First-principles data

orthorhombic Rb2AgVSe4 (space group No. 70); PBE; average volume per atom 32.8 Å3/atom [experimental value: volume 30.71 Å³/atom (diffraction)]
U2Co5B4 (space group Fmmm), compare: mixture; RPBE; V0 (RPBE) 11.31 Å3/atom; ΔEf (RPBE) -0.379 eV atom⁻¹; maximum atomic moment m_max at the RPBE level 1.01 μB
cubic ArOs2O6 (space group No. 227); r2SCAN+rVV10; formation energy from the elements -0.89 eV atom⁻¹
monoclinic Mg(IO3)2 (space group No. 4); PBE; average volume per atom 15.9 Å3/atom
Li4NiWO6 (space group C2); r2SCAN; calculated electronic band gap 2.68 eV
cubic Li2MgGe (space group No. 216); r2SCAN; formation energy from the elements -0.37 eV atom⁻¹
Cd2CrO4 (space group Fd-3m); PBE; average volume per atom 13.7 Å3/atom
Si2B2O7 (space group C2), no spin; r2SCAN; average volume per atom 15.5 Å3/atom